First-principles data

When Ga2AlAs3 [I-4m2, no. 119] (-1.2% equibiaxial strain in (001)) is calculated with PET-OMat-S (machine-learned potential), the mean atomic volume is 23.4 A^3/atom.

When RuGa2 [Fddd, no. 70] (+1% equibiaxial strain in (001)) is calculated with DFT (PBEsol) (remark: doubtful: the gap is so narrow that the bands may be inverted), the effective mass of electrons is 2.36 m0.

When Ga2Se2Te [I4_1md, no. 109] (-0.75% equibiaxial strain in (001)) is calculated with DFT (PBEsol), the hole eff. mass (directional harmonic avg.) is 0.360 m0, the E(ε) − E(0) is 0.743 meV/atom and the direction-averaged in-plane stress σ_ip (positive for tension) is -0.469 GPa.

When SeO2 [Pmc21] (-1% biaxial strain in the (010) plane) is calculated with CHGNet 0.3.0+D3(BJ) (machine-learned potential) (remark: doubtful: it relaxed to a cell whose proportions differ from the given one's by over 8%), the mean atomic volume is 13.4 A^3/atom. Experiment gives unstrained SeO2 (P42/mbc) a volume of 14.75 Å³/atom (286 K, diffraction).

When Li4NCl [R-3m, no. 166] (+3% equibiaxial strain in (10-10)) is calculated with DFT (PBEsol), the E(ε) − E(0) is 5.245 meV/atom and the direction-averaged in-plane stress σ_ip (positive for tension) is 2.535 GPa.

When Ti2FePt9 [P4/mmm, no. 123] is calculated with PET-OMat-S (machine-learned potential) (remark: not the ground state), the mean atomic volume is 15.2 A^3/atom.

We ran DFT (r2SCAN) on ZrSi2 [P6_422, no. 181] (in the unit cell of TaSi2) and found that its compression modulus is 232 GPa.

We ran DD-r²SCANH on C3H20Cl2N2O5Pt [P-1, no. 2] (P = 0.5 GPa) and found that its calculated bandgap is 5.70 eV.

We ran DFT (PBEsol) on Os2PO5 [I41/amd] and found that its mean atomic volume is 11.6 A^3/atom.

When ordered Cd2PdGa0.5Al0.5 [P-6m2, no. 187] (+2.4% equibiaxial strain in (0001)) is calculated with r²SCAN-L (remark: doubtful), the E(ε) − E(0) is 11.77 meV/atom.

We ran optB86b-vdW on Fe3Co4Sn2 [P-3m1, no. 164] (remark: doubtful: it includes the strain energy of another functional's geometry) and found that its formation energy from the elements is 0.01 eV per atom.

When Pb2SSe [P3m1] is calculated with PET-MAD-S 1.6 (machine-learned potential), the formation energy from the elements is -0.56 eV per atom.

When orthorhombic perovskite SrZrO3 [Pnma, no. 62] (+3% equibiaxial strain in (100)) is calculated with GLLB-SC, the effective mass of electrons is 0.73 m0.

We ran DFT (LDA) on W5Mo7 [P2/m] (+1% biaxial strain in the (001) plane) and found that its calculated bandgap is 0.00 eV.

When Nb5MoCo4 [P4/mmm, no. 123] (-0.5% equibiaxial strain in (001)) is calculated with DFT (PBEsol), the density of states N(E) averaged over approximately E_F ± 0.2 eV is 1.139 states/eV per atom, the E(ε) − E(0) is 1.065 meV/atom and the direction-averaged in-plane stress σ_ip (positive for tension) is -1.943 GPa.

When orthorhombic HgO is calculated with rev-vdW-DF2, the length of lattice vector a is 6.725 Å and the crystal density is 10.79 g/cm^3. Measurements on HgO (Pnma) find a = 6.612, b = 5.52, c = 3.521 Å (on the paper's own axes) and a density of 11.14 g/cm³ (montroydite, orthorhombic).

When AlNb2Mo [Immm] is calculated with DFT (r2SCAN), the crystal density is 7.608 g/cm^3, the average nearest-neighbor distance is 2.709 Å, the length of lattice vector a is 3.374 Å, the unit cell dimension b is 4.518 Å, the unit-cell edge length c is 8.840 Å and the average of the 14 shortest interatomic distances from the Al site is 2.990 Å.

We ran PET-OMAD-S (machine-learned potential) on TiZr2Ru4Ge2Si2 [Immm] and found that its formation energy from the elements is -0.71 eV per atom.

When TaRu4NiAl2 [R-3m, no. 166] is calculated with DFT (r2SCAN), the mean atomic volume is 13.6 A^3/atom.

We ran DFT (r2SCAN) on ordered La2Rh2In0.5Ga0.5 [C2/m, no. 12] and found that its calculated bandgap is 0.00 eV.

We ran hybrid DFT (HSE06) on stannite Ag2ZnSiSe4 [I-42m, no. 121] and found that its mean atomic volume is 24.4 A^3/atom.

We ran SevenNet-0 (machine-learned potential) on Rb2PdPtO4 [P1, no. 1] and found that its formation energy from the elements is -0.96 eV per atom.

We ran DFT (r2SCAN) on Au3PSSe3 [Cm] and found that its lowest optical phonon frequency at Γ (imaginary shown as negative) is -36.99 cm-1.

We ran rigid-ion Morse (force field) on CaGe4O9 [C2, no. 5] (+1% equibiaxial strain in (010)) and found that its E(ε) − E(0) is 1.790 meV/atom and its direction-averaged in-plane stress σ_ip (positive for tension) is 2.263 GPa.